Calculated properties

Q: What does DFT (PBEsol) give for Cu4ZnCoPb2Se8 (Amm2)?
A: The density of electronic states g(E) within roughly 0.4 eV on either side of the Fermi level is 0.479 states/eV per atom, the near-EF spin polarization is -0.84 %, the highest spin magnetic moment among all atomic sites is 1.217 μB and the mixing energy relative to Cu2CoPbSe4 and Cu2ZnPbSe4 in the I-42m structure is -6.112 meV/atom.

Task: estimate the DFT (PBEsol) result for a W-for-Ni substitution in NiV3 (#223) (1 of 8 replaced).
Answer: density of electronic states g(E) within roughly 0.4 eV on either side of the Fermi level 1.215 states/eV per atom

Q: What does r2SCAN meta-GGA give for a Mn-for-Ti substitution (site 2 of 3) in Ti10Ge7 (#162) (1 of 20 replaced)?
A: The lattice parameter along the a axis is 7.661 Å, the c-axis lattice parameter is 5.306 Å, the average distance from the dopant site to its 8 nearest neighbors is 2.694 Å and the ΔV_atom/V_atom is -0.372 %.

Task: estimate the OFR2 result for NbHf2B6 (#191).
Answer: E_f -0.94 eV per atom

Task: estimate the PET-MAD-S 1.6 (machine-learned potential) result for ordered Tl2In1.5Ga0.5C3 (#6).
Answer: θD from elastic constants 254.6 K

Q: What does HSE06 hybrid DFT give for a Fe-for-Mg substitution in B8 magnesium telluride (1 of 36 replaced) (remark: doubtful: the step to a band edge, which was taken from another method's bands, may not hold here)?
A: The calculated largest spacing between adjacent energy levels near the Fermi level is 1.216 eV and the calculated E_LUMO − E_HOMO is 1.216 eV.
Experimentally, undoped MgTe (phase not stated) has a band gap of 3.49 eV.

Task: estimate the r2SCAN meta-GGA result for a Co-for-Cu substitution (site 2 of 3) in Cu3Ag3P2S8 (#1) (1 of 6 replaced).
Answer: substitution energy 0.36 eV

Q: What does PBEsol+DMFT give for CoFe2Hf6N6 (#69)?
A: The largest paramagnetic-state d-shell local moment at long times is 0.424 μB, the largest instantaneous d-shell magnetic moment is 1.592 μB and the quasiparticle mass enhancement is 1.715.

Task: estimate the r2SCAN meta-GGA result for copper(II) hexafluorosilicate (#2).
Answer: highest spin magnetic moment among all atomic sites 0.820 μB

Q: What does HSE06 hybrid DFT give for a neutral Au interstitial in La4Pt3Au (Pmm2) (32-atom cell, from the pure elements) (remark: doubtful: it includes the strain energy of another functional's geometry)?
A: The E_f is 0.97 eV.

Q: What does r2SCAN meta-GGA give for a Bi-for-Cd substitution in wurtz-stannite copper cadmium tin sulfide (1 of 4 replaced)?
A: The substitution energy is 2.33 eV.

Task: estimate the AM05 result for a Na-for-Cu substitution in chalcopyrite copper aluminum diselenide (1 of 8 replaced).
Answer: calculated largest spacing between adjacent energy levels near the Fermi level 1.062 eV and calculated E_LUMO − E_HOMO 1.062 eV
Experimentally, undoped CuAlSe2 (I-42d) has a band gap of 2.67 eV (295 K).

Task: estimate the r2SCAN meta-GGA result for Zn2Al3InSi2N8 (C2).
Answer: mixing energy relative to ZnAl2SiN4 and ZnIn2SiN4 in the I-42m structure 16.15 meV/atom

Task: estimate the DFT (PBEsol) result for a Na-for-Ir substitution in Sn2Ir (#225) (1 of 8 replaced).
Answer: density of electronic states g(E) within roughly 0.4 eV on either side of the Fermi level 0.386 states/eV per atom

Task: estimate the r²SCAN+rVV10 result for a Li-for-Si substitution in Mn5Si3-type Zr5Si3 (#193) (1 of 12 replaced) (remark: doubtful: it includes the strain energy of another functional's geometry).
Answer: substitution energy 3.62 eV

Task: estimate the r2SCAN meta-GGA result for a Cl-for-O substitution (3-fold site) in ordered In0.5Ga0.5MnO3 (#146) (1 of 24 replaced).
Answer: net magnetic moment of the simulation cell (spin only) 33 μB and highest spin magnetic moment among all atomic sites 4.213 μB

Task: estimate the HSE06 hybrid DFT result for the (100) surface of MnGe2 (I4/mcm) (11.7 Å film).
Answer: density of electronic states g(E) within roughly 0.2 eV on either side of the Fermi level 0.302 states/eV per atom, near-EF spin polarization -14.32 % and highest spin magnetic moment among all atomic sites 4.096 μB

Task: estimate the HSE12s result for a neutral vacant Pt site in Pt2RhB (#59) (32-atom simulation cell).
Answer: density of electronic states g(E) within roughly 0.4 eV on either side of the Fermi level 0.470 states/eV per atom

Task: estimate the HSE06 hybrid DFT result for a neutral vacant O site in CsO4Br (#141) (24-atom simulation cell).
Answer: calculated largest spacing between adjacent energy levels near the Fermi level 5.053 eV and calculated E_LUMO − E_HOMO 5.053 eV

Task: estimate the DFT (PBEsol) result for Ta2WB6 (R-3m).
Answer: isotropic aggregate VP 6.688 km/s, polycrystalline transverse sound velocity 3.825 km/s and θD from elastic constants 609.5 K

Task: estimate the DFT-LDA result for a neutral vacant Ta site in TaLaN2O (#26) (40-atom supercell, elemental reference states) (remark: doubtful: it includes the strain energy of another functional's geometry).
Answer: E_f 13.69 eV

Q: What does rev-vdW-DF2 give for a N-for-As substitution (site 1 of 2) in ordered AlP0.375As0.25Sb0.375 (#8) (1 of 4 replaced)?
A: The calculated E_LUMO − E_HOMO is 0.000 eV.

Task: estimate the HSE06 hybrid DFT result for a Cd-for-In substitution (site 1 of 3) in GaIn5Sb6 (#25) (1 of 20 replaced) (remark: doubtful: it includes the strain energy of another functional's geometry).
Answer: substitution energy 0.53 eV

Task: estimate the DFT-LDA result for Sc6Ga2O (Fm-3m).
Answer: E_f -1.13 eV per atom

Q: What does HSE06 hybrid DFT give for the (100) face of alpha-sodium monouranate (11.4 Å thick film)?
A: The calculated electronic band gap is 3.59 eV.

Task: estimate the r2SCAN meta-GGA result for Mo substituting for Fe in FeAuZn (P4/nmm) (1 in 8).
Answer: substitution energy 0.86 eV

Task: estimate the r2SCAN meta-GGA result for the (100) face of Ni5Ir4 (#139) (7.8 Å thick film).
Answer: mean distance to the closest neighbouring atom 2.474 Å, vertical distance between the film's topmost and bottommost nuclei 6.329 Å and shortest interatomic distance d_min 2.407 Å

Q: What does HSE06 hybrid DFT give for the neutral C interstitial in GaPtSr (#187) (24-atom supercell, elemental reference states) (remark: doubtful: it includes the strain energy of another functional's geometry)?
A: The E_f is 2.56 eV.

Q: What does r2SCAN meta-GGA give for a neutral vacant Zr site (site 1 of 3) in Zr3Hf4C2N5 (#1) (42-atom simulation cell)?
A: The mean radial shift ⟨Δr⟩ of the defect's first neighbours (negative if inward) is 0.075 Å and the largest atomic shift in the host crystal is 0.106 Å.

Q: What does DFT-LDA give for the (010) face of yttrium zirconate (#12) (9.4 Å thick film)?
A: The CBM depth below vacuum is 2.50 eV.

Task: estimate the DFT (PBEsol) result for a Sc-for-Ti substitution in a sheet of ordered Hf0.25Zr0.25Ti0.5S2 (1 of 6 replaced).
Answer: calculated largest spacing between adjacent energy levels near the Fermi level 0.401 eV and calculated E_LUMO − E_HOMO 0.000 eV

Q: What does DFT (PBEsol) give for Ba3SrNb2O9 (P-3m1)?
A: The G_Hill is 51.88 GPa, the polycrystalline Young's modulus (Hill) is 131.7 GPa, the C11 is 197.3 GPa, the C12 is 69.85 GPa, the C13 is 64.29 GPa and the C33 is 105.7 GPa.